Sr$_2$Au$_4$ZnAgAl$_4$ (space group C2/m, #12), under an applied pressure of 2 GPa by PET-MAD-S 1.6 (machine-learned potential) => volume 20.3 Å³/atom
ordered Ga$_{0.25}$Al$_{0.75}$N (space group Amm2, #38), uniaxial strain ∥ [100]: -1% by r²SCAN-L => volume 10.6 Å³/atom
Cu2CdGeSeTe3 (space group Cm) by DFT (PBEsol) => lowest optical phonon at the zone centre (negative if imaginary) 41.67 cm⁻¹
ordered Mg$_{0.8}$Zn$_{0.2}$Se (space group R3m, #160), under an applied pressure of 1.5 GPa by HSE06 hybrid DFT => volume 25.0 Å³/atom
AuAlSeS (space group Pma2, #28) by DFT-LDA => volume 22.3 Å³/atom
V$_4$Pd (space group I4/mmm, #139) by DFT (PBEsol) => lowest optical phonon at the zone centre (negative if imaginary) 96.16 cm⁻¹
MnPd$_2$Pt (space group P4/mmm, #123) by r2SCAN meta-GGA => density of states within about 0.2 eV of the Fermi level 0.799 states/eV per atom, mean Fermi velocity 4.199 10⁵ m/s, spin polarisation near the Fermi level -19.18 %, largest spin moment on one atom 4.218 μB
HfZrS$_3$Te (space group P3m1, #156), +1.5% (0001) biaxial strain by optB86b-vdW => volume 24.5 Å³/atom
Ba$_4$SbCl$_5$ (space group Immm, #71) by r2SCAN meta-GGA => volume 38.3 Å³/atom
LiMgIrSn (space group F$\bar{4}$3m, #216) by HISS (remark: without LO-TO splitting) => highest zone-center phonon frequency 377 cm-1
Na$_3$Ag$_3$Sb$_2$ (space group R$\bar{3}$m, #166), uniaxial strain ∥ [0001]: -1% by HSE06 hybrid DFT => computed band gap 0.76 eV
SrPdAuAg (space group I$\bar{4}$m2, #119), fixed CaPdAuAg cell by PBEsol+SOC => density of states within about 0.2 eV of the Fermi level 0.245 states/eV per atom, mean Fermi velocity 8.242 10⁵ m/s
Pb5HgTe6 (space group C2/m) by DFT (PBEsol) (remark: without LO-TO splitting) => highest zone-center phonon frequency 110 cm-1
SrCa$_2$Sb$_2$ (space group P$\bar{3}$m1, #164) by PET-OMAD-S (machine-learned potential) => volume 34.9 Å³/atom
YNi$_2$GeAs (space group Fmm2, #42) by DFT-LDA => density of states within about 0.4 eV of the Fermi level 0.520 states/eV per atom
Hf$_3$TiC$_2$N$_2$ (space group Pmm2, #25), fixed Hf$_3$ZrC$_2$N$_2$ cell by HSE06 hybrid DFT => density of states within about 0.2 eV of the Fermi level 0.192 states/eV per atom
zinc-blende GaN (space group F-43m), +4.5% shear strain between [110] and [001] by DFT (PBEsol) => computed smallest direct gap 1.541 eV; vs observed: unstrained GaN (zincblende, F-43m): band gap 3.28 eV (0 K)
hP12-WB$_2$ (space group P6$_3$/mmc, #194) by DFT (PBEsol) => density of states within about 0.4 eV of the Fermi level 0.269 states/eV per atom
Zr$_3$CuAu$_2$Ga$_3$Sn$_3$ (space group P$\bar{1}$, #2), -1% (010) biaxial strain by MS-PBEl => density of states within about 0.4 eV of the Fermi level 0.403 states/eV per atom
MgPb2ZnSe4 (space group P-42m) by GLLB-SC => hole mass (harmonic mean over directions) 0.538 m_e
ErMo$_5$ (space group P4/mmm, #123) by DFT (PBEsol) => density 10.79 g/cm³, mean distance to the nearest neighbour 2.730 Å, lattice constant a 3.148 Å, lattice constant c 10.05 Å, mean distance from the Er site to its 12 nearest neighbours 3.031 Å
2H-WS$_2$ (space group P6$_3$/mmc, #194), uniaxial strain ∥ [1$\bar{1}$00]: +1% by r²SCAN+D3(BJ) => volume 18.1 Å³/atom; vs observed: unstrained WS2 (P63/mmc): volume 17.68 Å³/atom (diffraction)
La$_6$BiPSe$_4$ (space group C2/m, #12) by DFT (PBEsol) => density of states within about 0.4 eV of the Fermi level 0.494 states/eV per atom, shear modulus (Hill average) 36.79 GPa, Young's modulus (Hill average) 94.12 GPa, Poisson's ratio (Hill average) 0.279, longitudinal speed of sound in a polycrystal 4.217 km/s, transverse speed of sound in a polycrystal 2.334 km/s
ScTa$_2$Fe$_3$ (space group P4/mmm, #123) by EV93 => net magnetic moment 0.18 μB/atom
Hf$_2$Ir (space group P4/mmm, #123) by DFT (PBEsol) => elastic constant C33 207.6 GPa, elastic constant C44 81.27 GPa, Drude plasma energy (mean over directions) 4.306 eV, Drude plasma energy (in the basal plane) 4.738 eV, Drude plasma energy (along c) 3.275 eV, resistivity times mean free path, ρλ (mean over directions) 11.54 10⁻¹⁶ Ω m²
B2 CoGa (space group Pm$\bar{3}$m, #221) by PBEsol+SOC => density of states within about 0.4 eV of the Fermi level 0.616 states/eV per atom
BaLaSn2Ge2 (space group P-3m1) by DFT (PBEsol) (remark: without LO-TO splitting) => highest zone-center phonon frequency 171 cm-1
CdHg$_2$ZnTe$_4$ (space group Amm2, #38) by HSE06 hybrid DFT => formation energy -0.43 eV/atom
LaPbO (space group P4/nmm, #129) by r²SCAN+rVV10 => volume 23.9 Å³/atom
RbMgInCl$_6$ (space group P312, #149) by r2SCAN meta-GGA => volume 30.3 Å³/atom
Bi$_2$O$_2$BrI (space group P4mm, #99) by DFT-LDA => formation energy -1.39 eV/atom
FeCo2AlC (space group P4/mmm), +2% biaxial strain in the (100) plane by r2SCAN meta-GGA => net magnetic moment 0.82 μB/atom